Relaxed structures from a DFT study of interstitial Mo in Sc2O3 (Ia-3)

They can include metastable forms and reference structures, such as a clean host or a free molecule. Learned potentials proposed many of the starting structures, and made any amorphous part.

A periodic cell (MoO96Sc64, charge +6), relaxed in r2SCAN:
161
Lattice="-9.8336 -9.8336 0 -9.8336 0 -9.8336 0 -9.8336 -9.8336" pbc="T T T"
O -11.286 -11.197 -18.68
Mo -18.516 -18.515 -18.515
O -13.817 -13.372 -18.371
O -16.044 -15.692 -18.328
Sc -12.643 -14.767 -17.186
Sc -11.99 -9.89 -17.168
Sc -14.76 -12.293 -16.871
O -8.529 -8.821 -16.553
Sc -10.01 -7.162 -16.63
O -16.036 -13.838 -16.162
O -13.455 -10.785 -16.152
O -15.691 -18.328 -16.044
O -13.839 -16.163 -16.036
O -10.764 -11.219 -16.039
O -18.327 -16.045 -15.692
O -13.363 -13.47 -15.69
O -11.213 -8.515 -15.741
Sc -12.293 -16.871 -14.759
Sc -17.186 -12.643 -14.767
Sc -14.732 -14.733 -14.732
Sc -12.312 -11.977 -14.736
Sc -9.9 -9.886 -14.692
Sc -4.868 -9.84 -14.691
Sc -7.33 -7.686 -14.72
O -8.466 -11.123 -13.86
O -13.372 -18.372 -13.817
O -16.162 -16.037 -13.838
O -11.233 -13.467 -13.802
O -13.341 -8.553 -13.83
O -8.893 -8.434 -13.583
O -10.785 -16.153 -13.455
O -15.69 -13.363 -13.47
O -13.802 -11.234 -13.467
O -10.775 -6.309 -13.483
O -13.469 -15.691 -13.363
O -18.371 -13.818 -13.371
O -11.121 -10.767 -13.368
O -6.21 -8.875 -13.367
O -8.552 -13.831 -13.341
Sc -14.766 -17.187 -12.643
Sc -9.826 -12.301 -12.645
Sc -16.87 -14.76 -12.294
Sc -11.976 -14.736 -12.312
Sc -12.645 -9.827 -12.301
Sc -7.718 -9.845 -12.302
Sc -2.881 -9.832 -12.348
Sc -11.946 -4.922 -12.293
Sc -9.889 -17.168 -11.99
Sc -14.736 -12.312 -11.976
Sc -9.842 -7.377 -11.968
Sc -4.921 -12.293 -11.946
O -11.196 -18.68 -11.285
O -8.515 -15.742 -11.213
O -13.467 -13.802 -11.233
O -18.679 -11.286 -11.197
O -16.039 -10.765 -11.219
O -6.192 -10.78 -11.233
O -11.14 -8.886 -11.244
O -8.555 -5.857 -11.241
O -10.766 -13.368 -11.12
O -8.886 -11.245 -11.14
O -13.86 -8.467 -11.123
O -4.013 -8.43 -11.131
O -5.866 -6.298 -11.137
O -10.769 -3.453 -11.11
O -11.219 -16.039 -10.764
O -16.152 -13.455 -10.784
O -6.308 -13.483 -10.775
O -13.368 -11.121 -10.766
O -3.453 -11.111 -10.769
O -8.453 -8.557 -10.821
O -11.233 -6.192 -10.78
Sc -7.162 -16.63 -10.01
Sc -9.885 -14.693 -9.9
Sc -17.168 -11.991 -9.889
Sc -14.692 -9.9 -9.885
Sc -2.571 -7.685 -9.911
Sc -9.824 -4.927 -9.854
Sc -12.301 -12.646 -9.826
Sc -7.377 -11.969 -9.842
Sc -4.926 -9.854 -9.824
Sc -9.846 -9.847 -9.846
Sc -12.302 -7.719 -9.844
Sc -7.381 -7.047 -9.848
Sc -14.691 -4.868 -9.839
Sc -4.936 -4.926 -9.845
Sc -12.347 -2.882 -9.831
O -8.433 -13.583 -8.893
O -11.244 -11.14 -8.885
O -6.297 -8.562 -8.897
O -13.367 -6.21 -8.875
O -3.536 -6.2 -8.917
O -8.467 -3.537 -8.87
O -16.552 -8.53 -8.82
O -13.831 -13.342 -8.552
O -5.857 -11.241 -8.555
O -0.721 -8.597 -8.633
O -10.82 -8.453 -8.556
O -8.898 -6.297 -8.563
O -8.632 -0.721 -8.598
O -8.82 -16.552 -8.529
O -11.123 -13.861 -8.466
O -15.741 -11.214 -8.516
O -8.556 -10.821 -8.453
O -3.537 -8.871 -8.467
O -6.209 -5.862 -8.451
O -13.583 -8.894 -8.433
O -11.131 -4.013 -8.429
Sc -9.844 -12.302 -7.718
Sc -4.934 -7.381 -7.723
Sc -14.72 -7.331 -7.686
Sc -9.911 -2.571 -7.685
Sc -11.969 -9.842 -7.377
Sc -7.047 -9.847 -7.381
Sc -7.723 -4.935 -7.381
Sc -2.862 -4.896 -7.4
Sc -7.686 -14.72 -7.33
Sc -16.628 -10.01 -7.163
Sc -9.847 -7.382 -7.046
Sc -4.879 -2.523 -6.994
O -13.483 -10.776 -6.308
O -8.562 -8.898 -6.296
O -11.136 -5.866 -6.297
O -1.36 -5.734 -6.253
O -6.216 -3.987 -6.306
O -8.874 -13.368 -6.21
O -10.78 -11.233 -6.191
O -5.861 -8.451 -6.209
O -3.987 -6.307 -6.216
O -8.917 -3.537 -6.199
O -6.297 -11.137 -5.866
O -11.241 -8.556 -5.857
O -8.451 -6.21 -5.862
O -3.529 -3.629 -5.856
O -6.254 -1.36 -5.735
Sc -9.838 -14.691 -4.867
Sc -12.293 -11.947 -4.922
Sc -9.854 -9.825 -4.926
Sc -4.925 -9.846 -4.937
Sc -7.38 -7.723 -4.934
Sc -2.522 -6.994 -4.879
Sc -9.845 -4.937 -4.925
Sc -4.928 -4.929 -4.928
Sc -7.4 -2.862 -4.896
O -8.429 -11.132 -4.013
O -6.307 -6.216 -3.987
O -1.399 -3.626 -3.974
O -5.856 -3.529 -3.628
O -3.974 -1.4 -3.626
O -11.11 -10.77 -3.453
O -6.2 -8.918 -3.536
O -8.871 -8.468 -3.537
O -3.628 -5.857 -3.529
Sc -9.831 -12.348 -2.881
Sc -4.895 -7.401 -2.861
Sc -7.685 -9.912 -2.57
Sc -6.993 -4.879 -2.522
O -5.734 -6.254 -1.36
O -3.626 -3.975 -1.399
O -8.596 -8.633 -0.721
Sc -0.476 -0.477 -0.476

A periodic cell (MoO96Sc64, charge +1, atomic moments summing to 0.9 μB), relaxed in r2SCAN:
161
Lattice="-9.8336 -9.8336 0 -9.8336 0 -9.8336 0 -9.8336 -9.8336" pbc="T T T"
O -11.227 -11.128 -18.682
O -13.766 -13.357 -18.373
O -16.036 -15.676 -18.275
Sc -12.649 -14.914 -17.219
Mo -12.292 -12.292 -17.208
Sc -11.935 -9.67 -17.198
Sc -14.914 -12.302 -16.852
Sc -9.814 -7.355 -16.847
O -16.072 -13.841 -16.116
O -13.457 -10.819 -16.143
O -8.549 -8.907 -16.142
O -15.697 -18.277 -16.041
O -13.818 -16.188 -16.027
O -10.818 -11.227 -16.043
O -18.272 -16.04 -15.685
O -13.357 -13.457 -15.735
O -11.2 -8.512 -15.659
Sc -12.281 -16.876 -14.73
Sc -14.748 -14.763 -14.748
Sc -17.23 -12.653 -14.73
Sc -9.832 -9.836 -14.738
Sc -7.378 -7.731 -14.748
Sc -12.303 -11.936 -14.587
O -13.361 -18.379 -13.812
O -16.139 -16.038 -13.818
O -11.225 -13.469 -13.789
O -8.441 -11.126 -13.812
O -13.358 -8.549 -13.824
O -10.765 -16.145 -13.456
O -15.677 -13.359 -13.465
O -8.903 -8.446 -13.463
O -10.769 -6.311 -13.46
O -13.458 -15.689 -13.357
O -18.378 -13.816 -13.355
O -8.541 -13.82 -13.354
O -13.842 -11.2 -13.429
O -6.21 -8.896 -13.359
O -11.111 -10.766 -13.312
Sc -14.757 -17.21 -12.646
Sc -9.814 -12.303 -12.624
Sc -16.853 -14.752 -12.294
Sc -11.939 -14.759 -12.276
Sc -12.652 -9.815 -12.271
Sc -7.73 -9.827 -12.292
Sc -2.811 -9.826 -12.307
Sc -11.931 -4.937 -12.312
Sc -4.937 -12.282 -11.958
Sc -9.826 -17.209 -11.937
Sc -14.754 -12.294 -11.927
Sc -9.832 -7.373 -11.936
O -11.125 -18.73 -11.226
O -8.541 -15.69 -11.223
O -13.458 -13.811 -11.228
O -16.04 -10.769 -11.228
O -6.21 -10.766 -11.227
O -11.125 -8.886 -11.223
O -8.546 -5.849 -11.221
O -10.742 -3.55 -11.154
O -10.765 -13.36 -11.114
O -18.741 -11.226 -11.118
O -8.895 -11.223 -11.121
O -13.814 -8.44 -11.123
O -3.984 -8.441 -11.127
O -5.854 -6.308 -11.125
O -11.222 -16.039 -10.772
O -16.14 -13.458 -10.78
O -6.31 -13.459 -10.769
O -13.357 -11.119 -10.764
O -3.525 -11.116 -10.795
O -8.442 -8.542 -10.772
O -11.225 -6.202 -10.76
Sc -12.282 -2.815 -9.997
Sc -17.189 -11.932 -9.852
Sc -2.469 -7.709 -9.854
Sc -9.835 -19.656 -9.835
Sc -7.373 -16.854 -9.835
Sc -14.749 -14.745 -9.835
Sc -9.832 -14.75 -9.828
Sc -12.289 -12.64 -9.83
Sc -7.391 -11.939 -9.841
Sc -14.749 -9.836 -9.831
Sc -9.839 -9.831 -9.832
Sc -4.921 -9.83 -9.838
Sc -12.29 -7.74 -9.837
Sc -7.375 -7.021 -9.841
Sc -9.822 -4.919 -9.831
O -8.44 -13.459 -8.892
O -11.229 -11.119 -8.892
O -16.146 -8.544 -8.897
O -6.311 -8.541 -8.901
O -13.384 -6.238 -8.924
O -3.527 -6.199 -8.902
O -8.397 -3.64 -8.9
O -5.878 -11.225 -8.551
O -0.933 -8.396 -8.556
O -8.887 -16.141 -8.542
O -13.811 -13.356 -8.547
O -15.682 -11.226 -8.547
O -10.774 -8.438 -8.541
O -8.897 -6.311 -8.542
O -8.513 -0.91 -8.467
O -11.121 -13.809 -8.439
O -8.553 -10.766 -8.443
O -13.466 -8.903 -8.44
O -3.636 -8.873 -8.441
O -6.205 -5.855 -8.444
O -11.128 -3.933 -8.44
Sc -9.837 -12.288 -7.723
Sc -14.77 -7.396 -7.735
Sc -4.926 -7.36 -7.728
Sc -9.671 -2.449 -7.731
Sc -7.74 -14.754 -7.377
Sc -16.845 -9.83 -7.372
Sc -11.944 -9.835 -7.371
Sc -7.043 -9.814 -7.385
Sc -7.709 -4.938 -7.365
Sc -2.808 -4.915 -7.379
Sc -9.825 -7.391 -7.022
Sc -4.916 -2.462 -7.026
O -13.465 -10.775 -6.311
O -8.546 -8.895 -6.305
O -11.115 -5.877 -6.307
O -1.286 -5.847 -6.31
O -6.199 -3.985 -6.306
O -8.903 -13.358 -6.202
O -10.775 -11.228 -6.202
O -5.854 -8.44 -6.207
O -3.976 -6.312 -6.209
O -8.873 -3.526 -6.198
O -3.523 -3.631 -5.858
O -6.312 -1.292 -5.856
O -6.354 -11.111 -5.848
O -11.223 -8.552 -5.848
O -8.439 -6.21 -5.848
Sc -12.296 -11.944 -4.919
Sc -9.835 -9.839 -4.914
Sc -4.928 -9.832 -4.919
Sc -7.375 -7.73 -4.908
Sc -2.46 -7.011 -4.913
Sc -9.829 -4.922 -4.911
Sc -4.912 -4.92 -4.917
Sc -0.002 -4.915 -4.918
Sc -7.361 -2.812 -4.907
Sc -4.92 -0.001 -4.922
O -8.444 -11.127 -3.969
O -6.308 -6.21 -3.977
O -1.394 -3.631 -3.985
O -8.895 -8.444 -3.624
O -5.856 -3.528 -3.627
O -3.986 -1.391 -3.635
O -11.126 -10.774 -3.522
O -6.204 -8.903 -3.528
O -3.624 -5.865 -3.526
Sc -9.83 -12.291 -2.822
Sc -4.918 -7.379 -2.813
Sc -7.73 -9.833 -2.456
Sc -7.02 -4.925 -2.457
O -3.64 -3.985 -1.437
O -5.846 -6.306 -1.286
O -8.444 -8.547 -0.931
Sc -4.919 -4.915 -0.011

A periodic cell (MoO96Sc64, charge +3, atomic moments summing to 2.8 μB), relaxed in r2SCAN:
161
Lattice="-9.8336 -9.8336 0 -9.8336 0 -9.8336 0 -9.8336 -9.8336" pbc="T T T"
O -11.29 -11.178 -18.713
Mo -18.445 -18.444 -18.445
O -13.815 -13.365 -18.382
O -16.045 -15.682 -18.328
Sc -12.647 -14.762 -17.205
Sc -11.966 -9.86 -17.19
Sc -14.762 -12.298 -16.87
Sc -10.002 -7.232 -16.676
O -8.56 -8.877 -16.328
O -16.05 -13.836 -16.161
O -13.466 -10.781 -16.151
O -10.774 -11.223 -16.051
O -15.683 -18.327 -16.044
O -13.837 -16.161 -16.05
O -18.328 -16.044 -15.683
O -13.367 -13.471 -15.697
O -11.258 -8.525 -15.688
Sc -12.3 -16.869 -14.761
Sc -17.205 -12.646 -14.763
Sc -12.309 -11.958 -14.75
Sc -7.36 -7.72 -14.753
Sc -14.749 -14.748 -14.749
Sc -9.861 -9.862 -14.743
O -13.366 -18.381 -13.814
O -16.162 -16.049 -13.837
O -11.237 -13.466 -13.814
O -8.456 -11.127 -13.85
O -13.37 -8.554 -13.818
O -10.782 -16.15 -13.466
O -15.697 -13.366 -13.471
O -13.815 -11.237 -13.467
O -8.896 -8.444 -13.531
O -10.785 -6.314 -13.469
O -13.471 -15.697 -13.367
O -18.382 -13.814 -13.365
O -8.555 -13.818 -13.37
O -11.124 -10.768 -13.376
O -6.211 -8.894 -13.368
Sc -9.839 -12.3 -12.652
Sc -14.762 -17.205 -12.646
Sc -16.87 -14.761 -12.3
Sc -11.959 -14.749 -12.308
Sc -12.652 -9.839 -12.3
Sc -7.729 -9.846 -12.306
Sc -2.858 -9.846 -12.327
Sc -11.949 -4.925 -12.291
Sc -9.861 -17.189 -11.965
Sc -14.75 -12.308 -11.959
Sc -9.845 -7.385 -11.961
Sc -4.926 -12.291 -11.948
O -11.179 -18.712 -11.289
O -8.526 -15.688 -11.257
O -13.467 -13.814 -11.237
O -18.713 -11.289 -11.179
O -16.051 -10.773 -11.224
O -6.208 -10.777 -11.235
O -11.14 -8.898 -11.24
O -8.556 -5.864 -11.241
O -10.769 -13.374 -11.123
O -8.899 -11.24 -11.14
O -13.85 -8.455 -11.127
O -3.995 -8.438 -11.125
O -5.868 -6.31 -11.139
O -10.777 -3.508 -11.126
O -11.224 -16.051 -10.774
O -16.151 -13.465 -10.782
O -6.315 -13.468 -10.784
O -13.376 -11.123 -10.769
O -3.509 -11.126 -10.777
O -8.452 -8.558 -10.804
O -11.235 -6.207 -10.778
Sc -7.233 -16.676 -10.002
Sc -9.863 -14.742 -9.861
Sc -17.19 -11.965 -9.86
Sc -14.743 -9.861 -9.863
Sc -2.505 -7.718 -9.864
Sc -12.301 -12.651 -9.839
Sc -7.386 -11.96 -9.844
Sc -9.847 -9.845 -9.846
Sc -4.927 -9.848 -9.834
Sc -12.307 -7.728 -9.847
Sc -7.386 -7.041 -9.849
Sc -9.835 -4.926 -9.849
Sc -4.932 -4.931 -9.85
Sc -12.327 -2.858 -9.846
O -8.445 -13.53 -8.896
O -11.241 -11.139 -8.899
O -16.329 -8.559 -8.876
O -6.313 -8.56 -8.902
O -13.369 -6.21 -8.895
O -3.532 -6.217 -8.913
O -8.456 -3.59 -8.891
O -8.877 -16.328 -8.56
O -13.819 -13.37 -8.555
O -5.864 -11.24 -8.556
O -10.804 -8.451 -8.558
O -0.841 -8.517 -8.561
O -8.903 -6.312 -8.561
O -11.128 -13.849 -8.455
O -15.689 -11.257 -8.526
O -8.559 -10.803 -8.453
O -3.591 -8.891 -8.455
O -6.213 -5.865 -8.455
O -8.562 -0.841 -8.518
O -13.532 -8.896 -8.444
O -11.125 -3.994 -8.438
Sc -9.847 -12.306 -7.728
Sc -14.754 -7.359 -7.721
Sc -4.934 -7.387 -7.732
Sc -9.864 -2.504 -7.718
Sc -7.721 -14.753 -7.36
Sc -11.962 -9.843 -7.386
Sc -7.042 -9.847 -7.385
Sc -7.732 -4.933 -7.388
Sc -2.851 -4.915 -7.395
Sc -16.676 -10.001 -7.233
Sc -9.849 -7.385 -7.041
Sc -4.881 -2.519 -7.008
O -13.469 -10.784 -6.315
O -8.561 -8.902 -6.312
O -11.139 -5.867 -6.311
O -1.36 -5.767 -6.252
O -6.216 -3.999 -6.317
O -8.895 -13.368 -6.211
O -10.778 -11.234 -6.208
O -5.866 -8.454 -6.212
O -4 -6.317 -6.215
O -8.913 -3.531 -6.217
O -6.311 -11.138 -5.868
O -11.241 -8.555 -5.864
O -8.455 -6.212 -5.867
O -3.526 -3.64 -5.857
O -6.252 -1.359 -5.768
Sc -12.292 -11.948 -4.927
Sc -9.85 -9.834 -4.927
Sc -4.932 -9.849 -4.931
Sc -7.388 -7.731 -4.933
Sc -2.52 -7.007 -4.881
Sc -9.85 -4.931 -4.932
Sc -4.93 -4.929 -4.93
Sc -0.01 -4.879 -4.879
Sc -7.396 -2.85 -4.915
Sc -4.879 -0.01 -4.879
O -8.438 -11.124 -3.995
O -6.318 -6.214 -3.999
O -1.408 -3.631 -3.977
O -8.892 -8.455 -3.591
O -5.857 -3.525 -3.641
O -3.978 -1.408 -3.632
O -11.127 -10.776 -3.509
O -6.218 -8.912 -3.531
O -3.641 -5.857 -3.526
Sc -9.847 -12.326 -2.859
Sc -4.915 -7.395 -2.85
Sc -7.719 -9.864 -2.505
Sc -7.008 -4.88 -2.52
O -5.768 -6.251 -1.359
O -3.632 -3.977 -1.408
O -8.518 -8.561 -0.841
Sc -0.3 -0.3 -0.3
Sc -4.88 -4.878 -0.01

A periodic cell (MoO96Sc64, charge +5, atomic moments summing to 0.9 μB), relaxed in r2SCAN:
161
Lattice="-9.8336 -9.8336 0 -9.8336 0 -9.8336 0 -9.8336 -9.8336" pbc="T T T"
O -11.311 -11.197 -18.67
Mo -18.511 -18.475 -18.507
O -13.812 -13.367 -18.37
O -16.033 -15.667 -18.315
Sc -12.642 -14.767 -17.191
Sc -11.982 -9.872 -17.168
Sc -14.76 -12.294 -16.867
Sc -10.035 -7.148 -16.663
O -8.518 -8.784 -16.564
O -16.043 -13.836 -16.158
O -13.456 -10.781 -16.147
O -15.695 -18.33 -16.048
O -13.841 -16.165 -16.042
O -10.763 -11.213 -16.036
O -18.34 -16.04 -15.688
O -13.364 -13.471 -15.69
O -11.212 -8.507 -15.721
Sc -12.299 -16.872 -14.762
Sc -17.19 -12.643 -14.762
Sc -14.738 -14.739 -14.739
Sc -12.312 -11.973 -14.739
Sc -9.901 -9.879 -14.692
Sc -7.334 -7.689 -14.739
O -8.466 -11.122 -13.859
O -13.37 -18.377 -13.816
O -16.165 -16.04 -13.84
O -11.234 -13.467 -13.803
O -13.347 -8.553 -13.825
O -8.892 -8.434 -13.58
O -10.783 -16.154 -13.458
O -15.69 -13.365 -13.468
O -13.805 -11.235 -13.464
O -10.777 -6.306 -13.473
O -13.471 -15.694 -13.365
O -18.375 -13.807 -13.36
O -11.122 -10.766 -13.365
O -6.211 -8.877 -13.371
O -8.552 -13.828 -13.347
Sc -14.762 -17.195 -12.642
Sc -9.828 -12.306 -12.643
Sc -16.868 -14.757 -12.291
Sc -11.972 -14.741 -12.309
Sc -12.652 -9.832 -12.292
Sc -7.72 -9.843 -12.307
Sc -2.865 -9.838 -12.34
Sc -11.944 -4.92 -12.287
Sc -9.883 -17.169 -11.985
Sc -14.742 -12.309 -11.965
Sc -9.84 -7.377 -11.966
Sc -4.922 -12.288 -11.947
O -11.171 -18.704 -11.277
O -8.511 -15.738 -11.222
O -13.466 -13.804 -11.234
O -18.701 -11.266 -11.185
O -16.048 -10.768 -11.224
O -6.197 -10.776 -11.234
O -11.137 -8.889 -11.244
O -8.553 -5.859 -11.239
O -10.762 -13.377 -11.118
O -8.888 -11.243 -11.141
O -13.853 -8.458 -11.125
O -3.995 -8.431 -11.128
O -5.864 -6.301 -11.137
O -10.769 -3.471 -11.11
O -11.223 -16.046 -10.773
O -16.153 -13.456 -10.78
O -6.308 -13.477 -10.776
O -13.376 -11.119 -10.762
O -3.474 -11.116 -10.773
O -8.45 -8.556 -10.821
O -11.23 -6.197 -10.777
Sc -7.152 -16.629 -9.979
Sc -9.876 -14.721 -9.88
Sc -17.18 -11.975 -9.875
Sc -14.723 -9.872 -9.878
Sc -2.541 -7.698 -9.889
Sc -12.3 -12.647 -9.831
Sc -7.379 -11.965 -9.841
Sc -4.923 -9.851 -9.828
Sc -9.844 -9.846 -9.847
Sc -12.302 -7.721 -9.843
Sc -7.381 -7.045 -9.848
Sc -14.689 -4.863 -9.838
Sc -9.827 -4.925 -9.847
Sc -4.934 -4.927 -9.847
Sc -12.34 -2.873 -9.832
O -8.437 -13.567 -8.894
O -11.24 -11.141 -8.892
O -6.302 -8.561 -8.898
O -16.433 -8.539 -8.864
O -13.365 -6.21 -8.881
O -3.531 -6.207 -8.914
O -8.46 -3.557 -8.876
O -13.824 -13.353 -8.553
O -5.857 -11.24 -8.554
O -10.811 -8.453 -8.557
O -0.781 -8.543 -8.598
O -8.897 -6.303 -8.56
O -8.856 -16.459 -8.545
O -11.124 -13.861 -8.461
O -15.702 -11.242 -8.531
O -8.555 -10.815 -8.452
O -3.558 -8.878 -8.457
O -6.208 -5.862 -8.452
O -8.596 -0.781 -8.547
O -13.561 -8.895 -8.438
O -11.123 -4.004 -8.426
Sc -9.844 -12.306 -7.723
Sc -4.933 -7.382 -7.724
Sc -14.736 -7.347 -7.7
Sc -9.885 -2.54 -7.691
Sc -11.965 -9.843 -7.383
Sc -7.044 -9.847 -7.381
Sc -7.725 -4.934 -7.382
Sc -2.864 -4.897 -7.398
Sc -7.701 -14.729 -7.336
Sc -16.637 -10.014 -7.232
Sc -9.846 -7.383 -7.043
Sc -4.879 -2.522 -6.999
O -13.479 -10.777 -6.312
O -8.56 -8.898 -6.297
O -11.136 -5.868 -6.3
O -6.216 -3.991 -6.307
O -8.88 -13.365 -6.206
O -10.778 -11.233 -6.201
O -5.862 -8.451 -6.207
O -3.991 -6.311 -6.212
O -1.371 -5.723 -6.237
O -8.916 -3.534 -6.203
O -6.3 -11.136 -5.864
O -11.24 -8.555 -5.86
O -8.451 -6.21 -5.86
O -3.531 -3.631 -5.854
O -6.264 -1.354 -5.766
Sc -12.294 -11.944 -4.924
Sc -9.855 -9.828 -4.928
Sc -4.926 -9.846 -4.932
Sc -7.381 -7.725 -4.929
Sc -2.52 -6.994 -4.872
Sc -9.846 -4.934 -4.927
Sc -4.929 -4.927 -4.926
Sc -0.005 -4.856 -4.86
Sc -7.397 -2.854 -4.903
Sc -4.878 -0.006 -4.87
O -8.43 -11.127 -4.005
O -6.309 -6.215 -3.985
O -1.403 -3.622 -3.967
O -5.859 -3.526 -3.631
O -3.978 -1.399 -3.629
O -11.119 -10.77 -3.488
O -6.203 -8.915 -3.531
O -8.874 -8.466 -3.542
O -3.631 -5.854 -3.525
Sc -9.842 -12.33 -2.865
Sc -4.899 -7.396 -2.855
Sc -7.693 -9.903 -2.556
Sc -6.998 -4.881 -2.515
O -5.734 -6.248 -1.354
O -3.626 -3.971 -1.401
O -8.552 -8.591 -0.71
Sc -0.413 -0.416 -0.358

A periodic cell (MoO96Sc64, charge +4, atomic moments summing to 1.9 μB), relaxed in r2SCAN:
161
Lattice="-9.8336 -9.8336 0 -9.8336 0 -9.8336 0 -9.8336 -9.8336" pbc="T T T"
O -11.218 -11.131 -18.738
O -13.823 -13.341 -18.388
O -16.033 -15.69 -18.279
Sc -12.688 -14.752 -17.186
Sc -11.956 -9.83 -17.199
Sc -14.751 -12.277 -16.868
Sc -9.834 -7.39 -16.868
O -16.032 -13.812 -16.151
O -13.474 -10.771 -16.14
O -8.551 -8.901 -16.147
O -15.68 -18.275 -16.038
O -13.799 -16.156 -16.047
O -10.777 -11.229 -16.045
O -18.27 -16.044 -15.665
O -13.356 -13.456 -15.699
O -11.231 -8.542 -15.696
Sc -14.689 -14.76 -14.802
Sc -17.151 -12.673 -14.79
Sc -7.385 -7.774 -14.766
Sc -9.821 -4.978 -14.796
Sc -12.286 -16.853 -14.745
Sc -9.841 -14.739 -14.746
Sc -12.293 -11.943 -14.746
Sc -9.847 -9.845 -14.744
Sc -4.929 -9.838 -14.74
O -16.075 -16.11 -13.911
O -13.341 -18.391 -13.814
O -11.238 -13.465 -13.812
O -8.45 -11.12 -13.808
O -13.364 -8.546 -13.812
O -10.77 -16.145 -13.47
O -15.666 -13.422 -13.472
O -13.836 -11.238 -13.458
O -8.905 -8.435 -13.462
O -10.761 -6.272 -13.452
O -13.461 -15.697 -13.361
O -8.554 -13.812 -13.36
O -11.133 -10.776 -13.364
O -6.208 -8.909 -13.357
O -18.355 -13.784 -13.178
Sc -14.698 -17.272 -12.664
Sc -9.842 -12.295 -12.632
Sc -16.653 -14.934 -12.46
Sc -11.953 -14.748 -12.287
Sc -12.641 -9.842 -12.304
Sc -7.728 -9.847 -12.285
Sc -2.844 -9.826 -12.257
Sc -11.962 -4.948 -12.293
Sc -14.745 -12.274 -11.952
Sc -9.848 -7.416 -11.955
Sc -9.847 -17.205 -11.945
Sc -4.938 -12.293 -11.94
O -11.125 -18.749 -11.22
O -8.552 -15.715 -11.224
O -13.521 -13.805 -11.229
O -18.744 -11.399 -11.193
O -16.06 -10.756 -11.167
O -6.21 -10.771 -11.216
O -11.121 -8.895 -11.237
O -5.848 -6.325 -11.154
O -10.654 -3.548 -11.168
O -10.798 -13.359 -11.115
O -8.9 -11.22 -11.113
O -13.813 -8.442 -11.13
O -3.979 -8.445 -11.114
O -8.574 -5.75 -11.137
Sc -8.579 -3.713 -11.048
O -11.236 -16.046 -10.776
O -6.307 -13.466 -10.77
O -16.313 -13.441 -10.816
O -13.37 -11.121 -10.779
O -3.538 -11.122 -10.757
O -8.447 -8.505 -10.784
O -11.285 -6.237 -10.79
Sc -7.377 -16.868 -9.835
Sc -9.842 -14.753 -9.833
Sc -12.299 -12.636 -9.828
Sc -7.384 -11.947 -9.827
Sc -14.707 -9.783 -9.838
Sc -9.827 -9.834 -9.828
Sc -4.933 -9.837 -9.817
Sc -0.04 -9.822 -9.823
Sc -12.328 -7.77 -9.833
Sc -2.464 -7.722 -9.83
Sc -7.348 -7.044 -9.818
Sc -4.902 -4.931 -9.81
Sc -12.336 -2.784 -9.824
Sc -17.025 -11.765 -9.654
Sc -10.129 -5.251 -9.497
O -8.53 -3.665 -9.006
O -8.449 -13.466 -8.873
O -11.23 -11.114 -8.892
O -16.145 -8.547 -8.892
O -6.316 -8.54 -8.884
O -13.337 -6.202 -8.9
O -3.538 -6.195 -8.902
O -0.931 -8.457 -8.554
O -8.892 -16.152 -8.538
O -13.843 -13.362 -8.538
O -15.593 -11.167 -8.479
O -5.869 -11.217 -8.528
O -10.775 -8.408 -8.546
O -8.868 -6.381 -8.482
O -6.215 -5.843 -8.455
O -8.515 -0.946 -8.452
O -11.134 -13.805 -8.433
O -8.555 -10.769 -8.429
O -13.462 -8.888 -8.438
O -3.632 -8.885 -8.432
O -11.175 -3.96 -8.412
Sc -9.839 -12.293 -7.714
Sc -14.755 -7.369 -7.729
Sc -4.915 -7.38 -7.71
Sc -9.852 -2.439 -7.715
Sc -7.719 -14.76 -7.395
Sc -11.945 -9.832 -7.396
Sc -7.033 -9.837 -7.373
Sc -2.809 -4.915 -7.376
Sc -16.839 -9.79 -7.325
Sc -7.709 -4.938 -7.326
Sc -9.836 -7.407 -6.971
Sc -4.901 -2.474 -6.981
O -13.467 -10.758 -6.313
O -8.548 -8.904 -6.291
O -11.116 -5.853 -6.343
O -1.274 -5.843 -6.298
O -6.202 -3.984 -6.308
O -8.886 -13.366 -6.15
O -10.779 -11.217 -6.195
O -5.863 -8.443 -6.194
O -3.968 -6.309 -6.202
O -8.883 -3.53 -6.247
O -11.243 -8.544 -5.858
O -6.341 -11.128 -5.817
O -8.431 -6.205 -5.837
O -3.504 -3.626 -5.835
O -6.31 -1.291 -5.842
Sc -12.362 -11.888 -4.968
Sc -9.864 -9.764 -4.967
Sc -4.911 -9.826 -4.918
Sc -7.365 -7.723 -4.903
Sc -2.466 -7.035 -4.922
Sc -4.924 -4.924 -4.903
Sc -7.383 -2.806 -4.903
O -8.558 -11.19 -3.981
O -6.301 -6.214 -3.971
O -1.351 -3.531 -3.966
O -8.897 -8.469 -3.624
O -5.859 -3.528 -3.627
O -3.983 -1.391 -3.622
O -11.156 -10.708 -3.54
O -6.219 -8.919 -3.503
O -3.616 -5.852 -3.519
Mo -9.934 -12.2 -3.024
Sc -4.922 -7.373 -2.807
Sc -7.724 -9.805 -2.454
Sc -7.036 -4.92 -2.453
O -3.584 -3.964 -1.391
O -5.854 -6.316 -1.286
O -8.439 -8.607 -0.944
Sc -4.921 -4.921 -0.009
